DFT results

Formula  Space group  System  experiment  Functional  Remark  Result
Ge5Si2C  P3m1  neutral C vacancy, 32-atom cell, from the pure elements  -  LAK  doubtful: it includes the strain energy of another functional's geometry  defect formation energy -1.29 eV
V2MoO8  -  Hf substituting for V (site 2 of 2) in a sheet, 1 in 6  -  HSE  -  calculated electronic gap between occupied and empty levels 2.775 eV; net spin magnetic moment per cell 1 μ_B; maximum spin magnetic moment on a single atom 0.736 μ_B
Rh4CdZnO8  F-43m  -  -  SevenNet-l3i5 (machine-learned potential)  -  vt (polycrystal) 2.047 km s⁻¹; Debye temperature ΘD from the average sound velocity 300.3 K
α-titanium  P6_3/mmc  (0001) facet, d_slab = 9.2 Å  -  r²SCAN  -  near-Fermi-level density of states (DOS, window half-width ≈ 0.2 eV) 1.588 states/eV per atom
Al2AsSb  R3m  (11-20) facet, d_slab = 10.6 Å  -  PBE0@PBE  -  calculated lowest direct bandgap 2.250 eV
CoRh  P-6m2  -  -  GGA-PBE  -  unit-cell edge length a 2.663 Å; unit-cell edge length c 4.205 Å; mass density 10.41 g/cm³; average nearest-neighbor distance 2.605 Å; shortest nearest-neighbor distance 2.605 Å
ZnMgCd2S3Te  Pm  Tl_{Cd} (next to 3 S and 1 Te), substituted fraction x = 1/8  -  r²SCAN+rVV10  doubtful: it includes the strain energy of another functional's geometry  energy of substitution 1.64 eV
Rh5Y  P6/mmm  -  volume = 16.38 Å³/atom (diffraction)  GGA-PBE  -  volume 17.2 Å3/atom
δ-WN  P-6m2  (11-20) surface, 5.7 Å film  -  LDA  doubtful: it includes the strain energy of another functional's geometry  surface energy σ 2.39 J/m^2
MoFeSi2  P2_1  -  -  PET-OMat-S (machine-learned potential)  -  Voigt–Reuss–Hill shear modulus 94.14 GPa; polycrystalline Young's modulus (Hill) 242.6 GPa
NbTaLi2O6  Amm2  (010) facet, d_slab = 13.1 Å  -  GGA-PBEsol  -  ionisation energy 7.70 eV
δ-molybdenum mononitride  P6_3mc  C_{i}×, 32-atom supercell  -  GGA-PBE  -  displacement d_max of the most displaced host atom 0.819 Å